Computed values

formula; symmetry; case; observed; functional; V/N [Å³ per atom]
NaCl-type manganese mononitride; -; -; -; DFT (r2SCAN); 9
RuSi1−xAlx (x = 0.5); Pm-3m; chemically disordered alloy; -; DFT (r2SCAN); 13
beta-lead(IV) oxide; -; -; volume 13.88 Å³/atom (diffraction); DFT (r2SCAN); 14
Hf0.5Sc0.5B2; P6/mmm; random alloy; -; DFT (r2SCAN); 10
Sr2MgTeO6; C2/m; -; -; DFT (r2SCAN); 12
Y3Ru0.75Rh0.25; Pnma; chemically disordered alloy; -; DFT (r2SCAN); 27
As2S2.25Se0.75; P21/c; chemically disordered alloy; -; r²SCAN+rVV10; 24
LuYO2(O2); Cm; -; -; DFT (r2SCAN); 12